Simulation summary

Crystal & Space group & Case & measured & Theory & Result \\
\hline
SnZnS$_2$ & R$\bar{3}$m, #166 & arsenic-on-sulfur substitution (next to 3 Zn), substituted fraction x = 1/16 & - & rev-vdW-DF2 & a 3.889 Å; unit-cell edge length c 44.22 Å; mean distance between the dopant and its 3 nearest neighbours 2.370 Å; relative variation of the volume per atom -3.164 % \\
NiAl & - & (110) film, about 12 Å thick & - & DFT (PBEsol) & a 2.862 Å; unit cell dimension b 4.048 Å; mean nearest-neighbour distance 2.447 Å; distance between the outermost atomic planes 10.29 Å \\
α-AgF2 & Pbca & - & a = 5.101, b = 5.568, c = 5.831 Å (diffraction, on the paper's own axes), density 5.942 g/cm³ (293 K) & r2SCAN+D3(BJ) & a 5.198 Å; unit cell dimension b 5.638 Å; unit-cell edge length c 5.572 Å; calculated density 5.933 g/cm3; mean nearest-neighbour distance 2.089 Å; average interlayer spacing 2.786 Å \\
ordered Sn$_{0.5}$Ge$_{0.25}$Si$_{0.25}$ & R3m, #160 & - & - & DFT (PBEsol) & a 4.277 Å; unit-cell edge length c 20.93 Å; calculated density 5.080 g/cm3; mean nearest-neighbour distance 2.513 Å; smallest separation between two non-hydrogen atoms 2.405 Å \\
BiSb$_3$Se$_3$Te$_3$ & Cm, #8 & phosphorus-on-selenium substitution (next to 3 Sb), substituted fraction x = 1/9 & - & PBE+D3(BJ) & a 7.131 Å; unit cell dimension b 4.167 Å; unit-cell edge length c 19.58 Å; mean distance between the dopant and its 3 nearest neighbours 2.660 Å; relative variation of the volume per atom -1.540 % \\
ordered Sc$_{0.5}$In$_{0.5}$N & R$\bar{3}$m, #166 & lead-on-indium substitution, -2% (0001) biaxial strain ({111} of the parent cubic lattice), 1 out of 7 replaced & - & DFT (PBEsol) & a 3.187 Å; unit-cell edge length c 15.97 Å; mean distance between the dopant and its 6 nearest neighbours 2.379 Å; relative variation of the volume per atom 1.407 % \\
Ta$_2$O$_5$ & Pbam, #55 & hafnium-on-tantalum substitution, substituted fraction x = 1/8 & - & DFT (PBEsol) & a 5.907 Å; unit cell dimension b 12.03 Å; unit-cell edge length c 3.663 Å; mean distance between the dopant and its 5 nearest neighbours 2.002 Å; relative variation of the volume per atom 6.917 % \\
Ta$_3$Mn$_3$Sb$_2$ & Pmm2, #25 & - & - & DFT (PBE) & a 5.076 Å; unit cell dimension b 5.208 Å; unit-cell edge length c 5.044 Å \\
In4CN3 & Pm-3m & - & - & DFT (PBEsol) & a 4.679 Å; calculated density 8.322 g/cm3; mean nearest-neighbour distance 2.339 Å; mean interatomic distance between indium and its 6 nearest neighbouring atoms 2.339 Å \\
ordered Ba$_{0.5}$Sr$_{0.5}$HfO$_3$ & Cmmm, #65 & nitrogen-on-oxygen substitution (site 2 of 3), x_N = 16.7% & - & DFT (PBEsol) & a 8.199 Å; unit cell dimension b 8.402 Å; unit-cell edge length c 4.145 Å; relative variation of the volume per atom 1.982 % \\
ordered Cd$_{0.5}$Hg$_{0.5}$S$_{0.5}$Te$_{0.5}$ & P2, #3 & - & - & DFT (PBE) & a 7.793 Å; unit cell dimension b 4.343 Å; unit-cell edge length c 10.03 Å \\
Ba3In2O5F2 & I4/mmm & Pb substituting for In, 1 in 4 & - & DFT (PBEsol) & a 4.246 Å; unit-cell edge length c 22.74 Å; mean distance between the dopant and its 5 nearest neighbours 2.202 Å; relative variation of the volume per atom 3.783 % \\
HgZnSeTe & R3m & In substituting for Zn, 1 in 7 & - & DFT (PBE) & a 4.433 Å; unit-cell edge length c 21.74 Å; mean distance between the dopant and its 4 nearest neighbours 2.877 Å; relative variation of the volume per atom 2.604 % \\
Sc3InN4 & Pmmm & Zn substituting for In, 1 in 4 & - & DFT (PBE) & a 3.227 Å; unit cell dimension b 4.548 Å; unit-cell edge length c 6.421 Å; mean distance between the dopant and its 6 nearest neighbours 2.300 Å; relative variation of the volume per atom -1.204 % \\
Hg$_2$AsI & R3m, #160 & tellurium-on-arsenic substitution, substituted fraction x = 1/7 & - & DFT (PBEsol) & a 4.551 Å; unit-cell edge length c 22.81 Å; mean distance between the dopant and its 4 nearest neighbours 2.847 Å; relative variation of the volume per atom 2.120 % \\
Li$_2$CaSiO$_4$ & I$\bar{4}$2m, #121 & - & a = 5.047, c = 6.486 Å (tetragonal I-42m) & r2SCAN meta-GGA & a 5.032 Å; unit-cell edge length c 6.454 Å; calculated density 2.967 g/cm3; mean nearest-neighbour distance 1.813 Å; shortest interatomic distance 1.641 Å \\
W$_2$MoGeSi$_5$ & P1, #1 & lead-on-germanium substitution, substituted fraction x = 1/4 & - & DFT (PBEsol) & a 4.582 Å; unit cell dimension b 4.575 Å; unit-cell edge length c 6.481 Å; mean distance between the dopant and its 10 nearest neighbours 2.740 Å; relative variation of the volume per atom 2.036 % \\
CoNi$_3$Si$_8$ & Pmmm, #47 & - & - & DFT-LDA & a 3.773 Å; unit cell dimension b 5.312 Å; unit-cell edge length c 7.544 Å \\
LiCuGa$_2$Se$_4$ & I$\bar{4}$, #82 & tin-on-gallium substitution (site 2 of 2), substituted fraction x = 1/8 & - & r2SCAN meta-GGA & a 5.747 Å; unit-cell edge length c 11.16 Å; mean distance between the dopant and its 4 nearest neighbours 2.699 Å; relative variation of the volume per atom 2.685 % \\
Nb$_2$O$_5$ & Pmmn, #59 & - & Nb2O5 (phase not stated): density 4.47 g/cm³ & DFT (PBEsol) & a 3.817 Å; unit cell dimension b 12.90 Å; unit-cell edge length c 3.943 Å; calculated density 4.547 g/cm3; mean nearest-neighbour distance 1.862 Å; shortest interatomic distance 1.791 Å \\
Cd$_5$HgSe$_2$Te$_4$ & P3m1, #156 & iodine-on-selenium substitution (site 2 of 2), substituted fraction x = 1/6 & - & DFT (PBE) & a 4.645 Å; unit-cell edge length c 22.57 Å; mean distance between the dopant and its 4 nearest neighbours 3.142 Å; relative variation of the volume per atom 2.741 % \\
ordered RuP$_{0.5}$As$_{0.5}$ & Pmc2$_1$, #26 & - & - & DFT (PBE) & a 3.208 Å; unit cell dimension b 6.472 Å; unit-cell edge length c 5.675 Å; calculated density 8.684 g/cm3; mean nearest-neighbour distance 2.325 Å; shortest interatomic distance 2.258 Å \\
LuAl$_3$N$_4$ & P3m1, #156 & cadmium-on-aluminum substitution (site 3 of 3), x_Cd = 16.7% & - & DFT (PBEsol) & a 3.257 Å; unit-cell edge length c 10.85 Å; mean distance between the dopant and its 4 nearest neighbours 2.221 Å; relative variation of the volume per atom 5.245 % \\
ordered GaTe$_{0.25}$Se$_{0.75}$ & P3m1, #156 & silicon-on-gallium substitution (site 4 of 4), x_Si = 25% & - & PBE+D3(BJ) & a 3.900 Å; unit-cell edge length c 15.70 Å; mean distance between the dopant and its 4 nearest neighbours 2.424 Å; relative variation of the volume per atom -0.373 % \\
ordered Ga$_{0.5}$Al$_{0.5}$N & P3m1, #156 & phosphorus-on-nitrogen substitution (next to 3 Al and 1 Ga), substituted fraction x = 1/18 & - & DFT (PBEsol) & a 3.186 Å; unit-cell edge length c 5.163 Å; mean distance between the dopant and its 4 nearest neighbours 2.212 Å; relative variation of the volume per atom 3.891 % \\
TiN & P6$_3$/mmc, #194 & - & - & DFT (PBEsol) & a 2.910 Å; unit-cell edge length c 5.065 Å \\
Cd$_2$V$_2$O$_7$ & C2/m, #12 & - & a = 7.088, b = 9.091, c = 4.963 Å (on the paper's own axes) & DFT (PBE) & a 7.154 Å; unit cell dimension b 9.174 Å; unit-cell edge length c 5.053 Å; calculated density 4.524 g/cm3; mean nearest-neighbour distance 1.816 Å; β angle of the conventional unit cell 103.8 ° \\
ordered W$_{0.5}$Mo$_{0.5}$STe & P$\bar{6}$m2, #187 & - & - & rev-vdW-DF2 & a 3.345 Å; unit-cell edge length c 13.19 Å \\
ordered W$_{0.75}$Mo$_{0.25}$Si$_2$ & Cmmm, #65 & iron-on-tungsten substitution (site 1 of 2), substituted fraction x = 1/9 & - & r2SCAN meta-GGA & a 4.532 Å; unit cell dimension b 7.790 Å; unit-cell edge length c 9.060 Å; mean distance between the dopant and its 10 nearest neighbours 2.578 Å; relative variation of the volume per atom -0.680 % \\
Cr$_3$Te & Fm$\bar{3}$m, #225 & - & - & DFT-LDA & a 5.909 Å; calculated density 9.129 g/cm3; mean nearest-neighbour distance 2.559 Å; shortest interatomic distance 2.559 Å \\
filled skutterudite LaOs4P12 & Im-3 & Sb substituting for P, 1 in 24 & - & DFT (PBEsol) & a 8.127 Å; mean distance between the dopant and its 4 nearest neighbours 2.520 Å; relative variation of the volume per atom 2.081 % \\
HfTi$_2$ & C2/m, #12 & - & - & DFT (PBE) & a 10.94 Å; unit cell dimension b 3.061 Å; unit-cell edge length c 7.070 Å; calculated density 7.926 g/cm3; mean nearest-neighbour distance 2.923 Å; β angle of the conventional unit cell 103.8 ° \\